DFT results

## t-zirconium oxide, uniaxial strain ε = -1% along [001]
rigid-ion Morse (force field) results
remark: doubtful; without LO-TO splitting
highest zone-center phonon: 743 cm-1
experiment: unstrained ZrO2 (tetragonal, P42/nmc): highest zone-centre phonon 648 cm⁻¹ (powder, Raman spectroscopy)

## trigonal TaNbC (P3m1, #156)
PET-OMAD-S (machine-learned potential) results
remark: without LO-TO splitting
highest zone-center phonon: 647 cm-1

## Li2O (Fm-3m)
PBEsol results
remark: without LO-TO splitting
highest zone-center phonon: 539 cm-1
experiment: highest zone-centre phonon 520 cm⁻¹ (antifluorite, powder, Raman spectroscopy)

## trigonal Mg3CdZn2Te6 (P3m1, #156)
PBEsol results
remark: without LO-TO splitting
highest zone-center phonon: 284 cm-1